Computed values

- Sn5Ge3 in P-43m, cubic: GGA-PBE Vickers hardness (empirical estimate) 3.883 GPa, longitudinal speed of sound in a polycrystal 3.816 km/s, transverse speed of sound in a polycrystal 2.203 km/s, elastic Debye temperature 229.9 K
- Y4CrCo2Ga16 in P4/mmm, tetragonal: GGA-PBE largest spin moment on one atom 1.500 μB
- ZrSnSSe3, two-dimensional (2D) nanosheet: HSEsol (remark: doubtful: the gap is so narrow that the bands may be crossed or inverted) calculated smallest direct gap 1.064 eV
- Pb2HfZrO6 in P4/mmm, tetragonal: GGA-PBEsol lattice constant a 4.125 Å, lattice constant c 8.252 Å, density 9.227 g/cm³, mean distance to the nearest neighbour 2.228 Å, shortest distance from Zr to its first shell of neighbours 2.062 Å, longest distance from Zr to its first shell of neighbours 2.077 Å
- CdHfSi2O7 in C2, monoclinic: GGA-PBEsol volume 12.2 Å³ per atom
- cubic perovskite SrNbO3 in Pm-3m, cubic, -1% [110] uniaxial strain: DFT-LDA calculated band gap 0.00 eV
- AgMg in R-3m: MACE-MPA-0 (machine-learned potential) shear modulus (Hill average) 21.98 GPa, Young's modulus (Hill average) 58.34 GPa, elastic constant C11 93.11 GPa, elastic constant C12 39.42 GPa, elastic constant C13 33.42 GPa, elastic constant C33 108.7 GPa
- yttrium oxyorthogermanate in C2/c, monoclinic, +1.6% (001) biaxial strain, out-of-plane dimension fixed: GGA-PBE energy relative to the unstrained cell 5.443 meV/atom, mean in-plane stress, positive in tension 3.990 GPa
- BeIn2P2S in P-6m2, on the lattice of BeLu2P2S: revTPSS (remark: doubtful: the gap is so narrow that the bands may be crossed or inverted) calculated band gap 0.08 eV
- indium(I) oxide in Pn-3m, cubic: DFT-LDA volume 20.5 Å³ per atom
- Li2AuPtCd4 in R3m: DFT-LDA calculated band gap 0.00 eV
- EuGe2-type calcium disilicide in P-3m1, trigonal, -1.5% equibiaxial strain in (11-20): MACE-MPA-0 (machine-learned potential) lowest optical phonon at the zone centre (negative if imaginary) 179.2 cm⁻¹
- LiCaAlP2 in Pmmm, orthorhombic, -2.25% equibiaxial strain in (001): GGA-PBE density of states within about 0.2 eV of the Fermi level 0.496 states/eV per atom, mean in-plane stress, positive in tension -0.800 GPa
- MnCo3 in P4/mmm, tetragonal, +2% equibiaxial strain in (001): MACE-MPA-0 (machine-learned potential) volume 11.7 Å³ per atom
- ScGaAl2N4 in P3m1, trigonal, P3m1 configuration, 40% heteroatomic pairs: r²SCAN (remark: doubtful: it includes the strain energy of another functional's geometry) energy relative to the P3m1 order with 20% unlike pairs 2.845 meV/atom
- TaGeSi in Fdd2, orthorhombic: r²SCAN density of states within about 0.2 eV of the Fermi level 0.240 states/eV per atom
- Si2GeSn in P-4m2, tetragonal, -2% equibiaxial strain in (001): revPBE (remark: without LO-TO splitting) highest zone-center phonon 378 cm⁻¹
- α-aluminium arsenate: GGA-PBE volume 14.6 Å³ per atom; vs observed: volume = 13.61 Å³/atom (173 K, diffraction)
- Re3B in Cmcm, orthorhombic, under 6 GPa pressure: r²SCAN density of states within about 0.2 eV of the Fermi level 0.518 states/eV per atom
- Fe2RhAl in P4/mmm, tetragonal: DFT-LDA density of states within about 0.2 eV of the Fermi level 1.042 states/eV per atom, mean Fermi velocity 2.246 10⁵ m/s, spin polarisation near the Fermi level 15.70 %, largest spin moment on one atom 1.908 μB
- HfTiIr2Si4 in Pm, -3% uniaxial strain along [010], other dimensions held: SCAN density of states within about 0.2 eV of the Fermi level 0.500 states/eV per atom
- Li3NbS4 in P-43m, cubic, +2.25% equibiaxial strain in (001): GGA-PBEsol (remark: doubtful) electron effective mass 1.89 electron masses
- YLuGa2O6 in I-42m, at 2.5 GPa: GGA-PBE lattice constant a 5.367 Å, lattice constant c 7.612 Å, density 7.564 g/cm³, mean distance to the nearest neighbour 2.018 Å, shortest distance from Ga to its first shell of neighbours 1.903 Å, longest distance from Ga to its first shell of neighbours 1.985 Å
- Mg3Cd2O5 in Immm, orthorhombic: MACE-MPA-0+D3(BJ) (machine-learned potential) volume 11.0 Å³ per atom
- FeMoAs2 in Pmn21: GGA-PBE density of states within about 0.2 eV of the Fermi level 0.583 states/eV per atom, spin polarisation near the Fermi level -56.07 %, largest spin moment on one atom 1.933 μB
- indium(III) arsenide: PBE+D3 volume 29.1 Å³ per atom; vs observed: volume = 27.79 Å³/atom (diffraction)
- In4GaAlN6 in Cm, monoclinic, -1.2% [100] uniaxial strain: r²SCAN longest distance from Ga to its first shell of neighbours 1.969 Å, mean transverse strain 0.355 %
- Co5Ag6Ir in P3m1: PET-OMat-S (machine-learned potential) bulk modulus 133 GPa
- Ba3SrZr2Pb2O12 in I4mm, tetragonal: r²SCAN calculated band gap 1.05 eV
- InAlPAs in R3m, rhombohedral: r²SCAN (remark: without LO-TO splitting) highest zone-center phonon 377 cm⁻¹
- TiSnSe4 in P3m1, trigonal: PBE+D3(BJ) lattice constant a 3.677 Å, lattice constant c 12.05 Å, density 5.676 g/cm³, mean distance to the nearest neighbour 2.636 Å, shortest distance from Ti to its first shell of neighbours 2.582 Å, longest distance from Ti to its first shell of neighbours 2.591 Å
- InAl3P2As2 in Pmm2, orthorhombic, -1.6% [100] uniaxial strain: GLLB-SC hole mass (harmonic mean over directions) 0.313 m_e